First-principles data

r²SCAN run on Cr2GaC (R-3m, rhombohedral) finished: B0 = 141 GPa; vs expt.: Cr2GaC (P63/mmc): bulk modulus = 188 GPa (powder, synchrotron XRD in a diamond anvil cell to 50 GPa)
r²SCAN run on Hf4TiC5 (I4/m, tetragonal) finished: B0 = 246 GPa
r2SCAN+U run on MgFe4O5 (P-1, triclinic) finished: B0 = 165 GPa; vs expt.: Mg0.2Fe0.8O (alloy, NaCl-type cubic, Fm-3m): bulk modulus = 148 GPa (300 K, hydrostatic static compression)
r2SCAN+U run on NiFeHTeO6 (P21) finished: B0 = 162 GPa
r²SCAN run on MgRu6Si5 (Immm, orthorhombic) finished: B0 = 256 GPa
r2SCAN+U run on CdNi2O4 (I41/amd, tetragonal) finished: B0 = 153 GPa
r²SCAN run on Mo2FeNi3Si3 (Pnma, orthorhombic) finished: B0 = 219 GPa
r2SCAN+U run on Ni3MoO6 (R3, rhombohedral) finished: B0 = 172 GPa
r²SCAN run on Fe7Rh4Ga (P-3m1, trigonal) finished: B0 = 206 GPa
r²SCAN run on MgHf2Ta2N6H2 (R-3m, rhombohedral) finished: B0 = 114 GPa
r²SCAN run on TmTe (Fm-3m, cubic) finished: B0 = 72 GPa; vs expt.: bulk modulus = 38 GPa (single crystal, 300 K, from (c11+2c12)/3)
r²SCAN run on L12 LaSn3 (Pm-3m) finished: B0 = 59 GPa; vs expt.: bulk modulus = 51.5 GPa (295 K, from elastic constants of the neutron phonon dispersion)